PBEsol run on WTe2, sheet finished: calculated widest DOS gap near the Fermi level E_F = 1.207 eV, calculated E_gap (HOMO-LUMO) = 1.207 eV
MS-PBEl run on L12 TaRh3 (Pm-3m) finished: density of states within about 0.4 eV of the Fermi energy = 0.499 states/eV per atom
PBEsol run on Ta2MoSi2C5 (P3m1), B substituting for Si (site 1 of 2), 1 in 8 finished: density of states within about 0.4 eV of the Fermi energy = 0.439 states/eV per atom
HSE06 run on rocksalt SrPo finished: a-axis lattice constant = 6.846 Å, mass density = 6.141 g/cm³, mean nearest-neighbour distance = 3.423 Å, shortest interatomic contact = 3.423 Å; vs expt.: a = 6.796 Å, density = 6.3 g/cm³ (halite type)
TM run on Hf2GeSb (P63/mmc), neutral Sb-on-Ge antisite, 32-atom cell, from the pure elements (remark: doubtful: it includes the strain energy of another functional's geometry) finished: defect formation energy = 0.47 eV
PBEsol run on AlB₃N₃As (Pm, No. 6), oxygen atom occupying a nitrogen lattice site (ON) (site 3 of 3), 1 of 12 replaced finished: density of states within about 0.4 eV of the Fermi energy = 0.207 states/eV per atom
PBEsol run on eta-TiNi3 (P63/mmc), (0001) surface, 6.2 Å film finished: surface energy = 2.50 J/m²
PBEsol+DMFT run on MgTaRh2 (I4/mmm) finished: max. long-lived d moment (PM state) = 0.048 μ_B, maximum instantaneous local moment of a d shell = 1.175 μ_B, QP mass enhancement = 1.056
PBEsol run on Mg-Rh-Ag compound Mg₃RhAg₂ (P3̄m1, No. 164) finished: lowest zone-center optical phonon frequency (negative if imaginary) = 56.59 cm-1
PBE0@PBE run on potassium mercury phosphide K₄HgP₂ (R3̄m, No. 166), (112̄0) facet, 11.2 Å thick layer finished: EA = 1.67 eV
HSE06 run on U₃H₂O₁₀ (P1̄, No. 2), phosphorus atom occupying an oxygen lattice site (PO) (site 5 of 5), 1 of 20 replaced (remark: doubtful) finished: calculated widest DOS gap near the Fermi level E_F = 1.530 eV
TM run on In₃GaSe₃S, neutral selenium-site vacancy (VSe) (site 3 of 3) in a sheet, calculated in a cell of 32 atoms (remark: doubtful) finished: ionization potential (IP) = 5.60 eV
HSE06 run on indium gallium aluminum oxide InGa₂AlO₆ (C2/c, No. 15), (001) facet, 10.4 Å thick layer finished: calculated E_gap = 3.21 eV
EAM (force field) run on Fe-Ni compound FeNi₆ (R3̄, No. 148) finished: Voigt–Reuss–Hill shear modulus = 100.2 GPa, Hill-averaged Young's modulus = 258.7 GPa, stiffness matrix element C11 = 378.0 GPa, stiffness matrix element C12 = 134.0 GPa, stiffness matrix element C13 = 99.73 GPa, stiffness matrix element C33 = 431.7 GPa
GW (G₀W₀@r2SCAN) run on tetradymite-type Sb₂SeTe₂ (R3̄m, No. 166) finished: calculated widest DOS gap near the Fermi level E_F = 0.260 eV, calculated E_gap (HOMO-LUMO) = 0.260 eV; vs expt.: band gap = 0.34 eV (296 K, optical transmission)
LDA run on Ag2Cu3 (P4/mmm), (100) surface, 9.7 Å film finished: E_vac − E_F = 4.72 eV
r2SCAN run on hafnium tantalum silicide HfTa₂Si₂ (P4/mbm, No. 127), neutral tantalum-site vacancy (VTa), 30-atom host supercell, chemical potentials taken from the elemental phases finished: defect formation energy = 3.01 eV
HSE06 run on Ba-Au-Al-Sn compound BaAu₂AlSn (P4/nmm, No. 129), neutral aluminum-site vacancy (VAl), calculated in a cell of 30 atoms finished: density of states within about 0.4 eV of the Fermi energy = 0.324 states/eV per atom
LDA run on Ni-Au-Cu-Sn compound Ni₃Au₂CuSn₆ (P3̄m1, No. 164) finished: density of states within about 0.4 eV of the Fermi energy = 0.445 states/eV per atom
HSE06 run on beta-BiTaO₄, molybdenum atom occupying a bismuth lattice site (MoBi) (site 2 of 2), 1 of 4 replaced (remark: doubtful: it includes the strain energy of another functional's geometry) finished: substitution energy = 0.11 eV
vdW-DF3-opt2 run on Nb-Ru-Rh-Al compound NbRuRhAl (P4mm, No. 99), (110) facet, 8.5 Å thick layer (remark: doubtful: it includes the strain energy of another functional's geometry) finished: surface energy = 2.34 J/m²
PBEsol run on BaCO3 (Ama2), K substituting for Ba, 1 in 6 finished: calculated widest DOS gap near the Fermi level E_F = 4.524 eV, calculated E_gap (HOMO-LUMO) = 0.000 eV
PET-OMat-S (machine-learned potential) run on Y₄TeSe₂ (R3̄m, No. 166) finished: stiffness matrix element C44 = 43.48 GPa, ν_H = 0.281
HSE06 run on Zr₂Al₂Si₂C₅ (R3̄m, No. 166), germanium atom occupying a carbon lattice site (GeC) (4-fold site), 1 of 15 replaced finished: density of states within about 0.4 eV of the Fermi energy = 0.121 states/eV per atom